First-principles data

Crystal, Symmetry, Theory, Volume [Å³/atom], measured
trigonal LiMnTiI₆, P312, r2SCAN+U+rVV10, 32.1, -
geikielite (magnesium titanate), -, GGA-PBE, 10.5, volume 10.25 Å³/atom (diffraction)
Nb3MnCo4B2, P4/mbm, r²SCAN, 11.6, -
orthorhombic Bi₂PtO₂S₂, Cmcm, r2SCAN+D4, 19.4, -
monoclinic Cs₂SnGeBr₆, Cm, r2SCAN+rVV10, 36.8, -
tetragonal WFeCo₂H, P4/mmm, r²SCAN, 9.5, -
orthorhombic Rb₂AuAs, Cmcm, GGA-PBE, 34.5, -
hexagonal TiAuAl, P6₃/mmc, r²SCAN, 16.4, -
LiBe3CrS5, P3m1, GGA-PBE, 15.0, -
tetragonal Np₂Ru₂Sn, P4/mbm, GGA-PBE, 20.2, -
monoclinic K₂FeSiO₄, Pc, r2SCAN+U, 14.6, -
chalcopyrite zinc germanium arsenide, -, r2SCAN+rVV10, 22.3, volume 22.40 Å³/atom (diffraction)
orthorhombic lanthanum titanium oxynitride, I2₁2₁2₁, HSE, 12.2, -
orthorhombic PdNbS₂, Pmna, r2SCAN+rVV10, 18.9, -
hexagonal Ti₈Nb, P6̄2m, r²SCAN, 17.2, -
tetragonal yttrium tantalate, I4₁/amd, r²SCAN, 14.6, YTaO4 (P2/c): volume 12.21 Å³/atom (diffraction)
Ruddlesden-Popper strontium orthotitanate, -, r²SCAN, 13.6, volume 13.58 Å³/atom (diffraction)
monoclinic Ca₂Al₂(B₂O₅)(BO₃)₂, C2/c, r²SCAN, 9.4, -
tetragonal K₃Zn₆Sb₄As₂, I4/mmm, r2SCAN+rVV10, 25.5, -
trigonal MgIr₂P₂, P3₁21, r²SCAN, 16.9, -
monoclinic MgMnCl₄, P2/m, r2SCAN+U, 23.8, -
hexagonal LaPtSb, P6₃mc, GGA-PBE, 25.6, -
CrTaV2O6, R3, HSE, 10.6, -
hexagonal LiCo₆Si₄P₂, P6/mmm, GGA-PBE, 11.6, -